| Compound | Space group | System | Theory | Result | observed |
|---|---|---|---|---|---|
| intermetallic Ag3CuIn4 | Pmm2 | ε_biax = +1.5% in the (001) plane | GGA-PBE | volume 21.4 Å3/atom | - |
| titanium tungsten boride (TiWB3) | Cmcm | - | SevenNet-0 (machine-learned potential) | K0 292 GPa | - |
| α-cristobalite germanium dioxide | - | ε_biax = +2% in the (001) plane | GGA-PBE | elastic strain energy 1.312 meV/atom; average of the two in-plane principal stresses (tension taken as positive) 0.847 GPa | - |
| Na6Cl5Br | Cmmm | - | GGA-PBE | maximum first-shell bond length around sodium 2.959 Å | - |
| YGa2BN4 | Pm | - | PET-OMAD-S (machine-learned potential) | volume 11.1 Å3/atom | - |
| cubic MoC | Fm-3m | at 3 GPa | RPBE | volume 10.4 Å3/atom | - |
| CsW2O6 | Fd-3m | +1% biaxial strain in the (001) plane | PET-OMat-S (machine-learned potential) | elastic strain energy 2.288 meV/atom; average of the two in-plane principal stresses (tension taken as positive) 2.229 GPa | - |
| gallium selenide | - | ultrathin sheet | HSE06@PBE | ionisation energy 6.29 eV | - |
| AgTiCo6C2 | P4/mmm | - | GGA-PBEsol | volume 10.5 Å3/atom | - |
| fluorite magnesium fluoride | - | under uniaxial strain of -1% in the [110] direction | GW (G0W0@PBE) | calculated smallest valence-to-conduction band gap at the same k-point 10.71 eV | unstrained MgF2 (P42/mnm): band gap = 12.0 eV |
| calcium bromide | Pnnm | at the lattice parameters of CaCl2 | DFT-LDA | harmonic average of the effective mass of holes over crystal directions 0.645 m₀ | - |
| tungsten platinum telluride (WPt3Te8) | Imm2 | - | rev-vdW-DF2 | volume 26.2 Å3/atom | - |
| Zn5S3Se2 | R3m | at p = 3 GPa | GGA-PBE | harmonic average of the effective mass of holes over crystal directions 0.350 m₀ | - |
| VW2Mo3C6 | P3m1 | - | GGA-PBE | electronic density of states near the Fermi level (within about 0.4 eV) 0.333 states/eV per atom | - |
| vanadium pentoxide | - | ultrathin sheet, +2.4% uniaxial strain along the shortest lattice vector | GGA-PBE | in-plane transverse strain -1.792 % | - |
| L10 iron platinum | - | - | GGA-PBE | volume 14.0 Å3/atom | volume = 13.70 Å³/atom (diffraction) |